{"compound": "tetragonal CuTiCl₆", "space_group": "P4̄2₁m, #113", "method": "r2SCAN+U", "volume per atom [Å³ per atom]": 30}
{"compound": "Na2PtO2", "space_group": "Immm", "method": "HSE06", "volume per atom [Å³ per atom]": 14, "measured": "volume 13.71 Å³/atom (diffraction)"}
{"compound": "tetragonal Na₂CoI₄", "space_group": "I4̄2m, #121", "method": "r2SCAN", "volume per atom [Å³ per atom]": 45}
{"compound": "Mg2MnO4", "space_group": "P4122", "method": "r2SCAN+U", "volume per atom [Å³ per atom]": 10}
{"compound": "V4SeS3", "space_group": "P-6m2", "method": "r2SCAN", "volume per atom [Å³ per atom]": 16}
{"compound": "RbLaSe2", "space_group": "R-3m", "method": "r2SCAN+rVV10", "volume per atom [Å³ per atom]": 34, "measured": "volume 33.60 Å³/atom (153 K, diffraction)"}
{"compound": "tetragonal BiHfO₃Br", "space_group": "P4/nmm, #129", "method": "r2SCANh", "volume per atom [Å³ per atom]": 16}
{"compound": "CrWF6", "space_group": "R3", "method": "r2SCAN+U", "volume per atom [Å³ per atom]": 14}